Computed values

- SrAl2Ge2O8 (P-3): SCAN (remark: doubtful: it includes the strain energy of another functional's geometry) E_f -2.71 eV atom⁻¹
- W-Co compound W2Co (Cmmm): vdW-DF-cx N(E) within ~0.2 eV of E_F 0.936 states/eV per atom
- Heusler TiFe2Sn (Fm-3m): MVS calculated band-gap energy 0.00 eV
- aluminum monotelluride (R3m): HSE06+D3(BJ) calculated direct band gap 2.439 eV
- Al5AsSb4 (R3m), under 6 GPa pressure: DFT-HSE06 dilatation ΔV/V -8.169 %
- TiSi3C4 (R3m): PBEsol+DMFT largest paramagnetic-state d-shell local moment at long times 0.056 μ_B, largest equal-time local magnetic moment of any d shell 1.466 μ_B
- Mg-Zr-Ti compound MgZr3Ti2 (P4/mmm): PET-OMat-S (machine-learned potential) elastic constant C44 38.53 GPa, ν_VRH 0.325, isotropic aggregate V_P 4.605 km s⁻¹, transverse acoustic velocity v_T in polycrystalline form 2.345 km s⁻¹, elastic Debye temperature θ_D 282.6 K
- Ti-Ag compound Ti3Ag (Pm-3n), -3% isotropic strain within the (001) plane: DFT-HSE06 N(E) within ~0.2 eV of E_F 0.663 states/eV per atom, E_strained − E_unstrained 23.70 meV atom⁻¹, average in-plane stress (σ_xx + σ_yy)/2 (tensile > 0) -8.551 GPa
- Co2P2SeS (P21): HSEsol bulk modulus K 165 GPa
- BiSbIn2O6 (R3): DFT-r2SCAN ε(0) 13.3
- PbSnTeSe (P21/m), +2.4% shear strain between [100] and [010]: DFT-r2SCAN calculated direct band gap 0.385 eV
- AlInSi2S6 (Cm), uniaxially strained by +2.4% along [100]: rVV10 volume per atom 21.8 A^3/atom
- Co-Ga-Al-Sn compound Co4GaAlSn2 (Pmmm): PET-OMat-S (machine-learned potential) transverse acoustic velocity v_T in polycrystalline form 2.480 km s⁻¹, elastic Debye temperature θ_D 345.4 K
- Pt3SeS3Te2 (P3m1): HSE06+D3(BJ) volume per atom 18.9 A^3/atom
- rubidium chromium fluoride RbCrF6 (R-3), -1.2% isotropic strain within the (0001) plane: GW (G₀W₀@r2SCAN) calculated band-gap energy 3.23 eV
- germanium(IV) sulfide (I-42d), uniaxially strained by +1.2% along [110]: DFT-PBEsol volume per atom 23.6 A^3/atom; vs expt.: unstrained GeS2 (I-42d): volume = 22.88 Å³/atom (diffraction)